GeSi₁₃ in R3 / DFT (LDA) / calculated widest gap near the Fermi level 0.559 eV / calculated gap between filled and empty levels 0.559 eV
BaHfN₂ in P4/nmm, Si_N center (6-fold site), site fraction 1/16 / mTASK / calculated widest gap near the Fermi level 0.945 eV / calculated gap between filled and empty levels 0.000 eV; vs observed: undoped BaHfN2 (P4/nmm): band gap 2.17 eV (polycrystal, optical absorption edge)